Computed values

According to r²SCAN, Zn2SiGeP4 [Pc] has a theoretical E_g of 1.33 eV.
According to GGA-PBE, tetragonal Ca₂AlTaO₆ (calcium aluminum tantalum oxide) [P4/mmm] has a theoretical E_g of 1.82 eV.
According to HSE06@PBE, trigonal HfSnS₄ (hafnium tin sulfide) [P3m1] (under +1.5% shear between [1-100] and [11-20]) has a theoretical E_g of 1.94 eV.
According to HSE, orthorhombic GaAlPBi [Pmm2] (cell parameters taken from GaAlPSb) has a theoretical E_g of 0.50 eV.
According to WC, rhombohedral SrAg₂ZrSn₂ intermetallic [R3m] (under biaxial strain of +0.8% in the (0001) plane) has a theoretical E_g of 0.00 eV.
At the r²SCAN level, lithium fluoride shows a theoretical E_g of 10.01 eV. In experiments on it, the band gap is 14.2 eV.
According to GGA-PBEsol, Mg3ZnO4 [Cmmm] (-2% biaxial strain in the (001) plane) has a theoretical E_g of 3.46 eV.
According to GGA-PBEsol, orthorhombic Ti₂Au₃In₃ intermetallic [Amm2] (under an applied pressure of 4.5 GPa) has a theoretical E_g of 0.00 eV.
According to GGA-PBEsol, rhombohedral BaZrPI [R3m] (under biaxial strain of -2.4% in the (10-10) plane) has a theoretical E_g of 0.00 eV.
At the GGA-PBEsol level, A-type neodymium(III) oxide (under biaxial strain of +1% in the (0001) plane) shows a theoretical E_g of 0.00 eV. Measurements on unstrained Nd2O3 (P-3m1) find a band gap of 4.6 eV.
At the HSE06@PBE level, CaF2 [Fm-3m] (+1% biaxial strain in the (111) plane, other dimensions held) shows a theoretical E_g of 9.70 eV. Experimentally, unstrained CaF2 (Fm-3m) has a band gap of 12.0 eV (298 K).
According to HSE06@PBE, monoclinic ZrPtS₄ (zirconium platinum sulfide) [P2/m] has a theoretical E_g of 1.34 eV.